Calculated properties

PBEsol gives ZnCd2Te3 (110) (Cmc2_1) (t_film = 13.2 Å) an electron affinity of 3.8 eV.

HSE06@PBE gives WSBr (F-43m) a calculated band gap of 1.8 eV.

PBE predicts that NiCu (110) (P4/mmm) (t_film = 3.5 Å) has a magnetic moment of 0.3 μB per atom.

LDA gives MoW3Se8 (P-6m2) a calculated widest gap near the Fermi level of 0.886 eV and a calculated gap between filled and empty levels of 0.886 eV.

PBE predicts that the (110) surface of Nb3W (Fm-3m) (9.2 Å film) has a mean distance to the nearest neighbour of 2.734 Å, a distance between the film's outermost nuclei of 6.870 Å and a shortest distance between two atoms of 2.682 Å.

rigid-ion Morse (force field) gives titanium orthosilicate (100) (Cmmm) (t_film = 6.2 Å) a surface energy of 1.8 J/m².

LDA predicts that a sheet of YCl3 (C2/m) (2 layers) (remark: doubtful) has an electron effective mass of 1.36 electron masses.

r²SCAN gives hcp copper (0001) (t_film = 6.3 Å) a work function of 4.8 eV. In experiments on Cu (Fm-3m), the work function is 4.48 eV (clean surface).

LDA predicts that a neutral silver monovacancy in AgSrAs (P6_3/mmc) (relative to the pure elements, supercell of 24 atoms) has a formation energy of 0.5 eV.

revPBE predicts that TaTiSiGe (100) (Pmn2_1) (t_film = 7.0 Å) has a work function of 4.2 eV.

PET-OMat-S (machine-learned potential) predicts that AlIn4N5 (C2/m) has a bulk modulus of 167 GPa.

PET-OMat-S (machine-learned potential) gives SnZr2TiS8 (C2/m) a bulk modulus of 40 GPa.

PBE+D3(BJ) predicts that Ga3Se2S (Cm) has a mean spacing of the layers of 7.869 Å.

LDA predicts that a thin (001)-oriented layer of silver (about 10 Å thick, with nickel in place of the outermost silver) has a magnetic moment of 0.2 μB per atom.

SevenNet-0 (machine-learned potential) gives a neutral zirconium-on-lithium antisite defect (next to 2 Cu, 2 Li, 6 Nb and 1 Zr) in CuNbZrLi (Pmm2) (relative to the pure elements, supercell of 32 atoms) a formation energy of -0.2 eV.

PBE gives a (001)-oriented surface of brezinaite (Cr3S4) (C2/m) (t_film = 5.4 Å) a density of states within about 0.2 eV of the Fermi level of 0.733 states/eV per atom, a spin polarisation near the Fermi level of 28.94 % and a largest spin moment on one atom of 2.188 μB.

PBEsol+D3(BJ) predicts that CdCl2 (R-3m) has a volume of 23 Å³ per atom. Measurements on CdCl2 (R-3m) find a volume of 24.94 Å³/atom (diffraction).

PBE gives Ga3P2Sb (11-20) (P3m1) (t_film = 4.0 Å) (remark: doubtful: it includes the strain energy of another functional's geometry) a surface energy of 0.4 J/m².

PBE predicts that a neutral Li-on-Al antisite in LiYAlSi2 (Imm2) (35-atom cell, from the pure elements) has a formation energy of 0.0 eV.

PBEsol predicts that Sn2Ge3Se2S3 (Cm) has a volume of 23 Å³ per atom.

PBE+D3(BJ) gives a two-dimensional crystal of MoWNb2S8 (Cm) (1L) a formation energy of -1.0 eV per atom.

PBE+D3(BJ) predicts that a two-dimensional crystal of ZnCd2Cl6 (C2/m) (1L) has a cleavage energy of 0.2 J/m².

PBEsol gives boron substituting for carbon (site 3 of 4) in Sn2Si3C4Ge (Cm) (substituted fraction x = 1/12) a density of states within about 0.4 eV of the Fermi level of 0.076 states/eV per atom.

MACE-MPA-0 (machine-learned potential) predicts that a neutral silicon-on-germanium antisite defect in GeSi5 (P2/m) (in the silicon-rich limit, using a cell of 24 atoms) has a formation energy of 0.0 eV.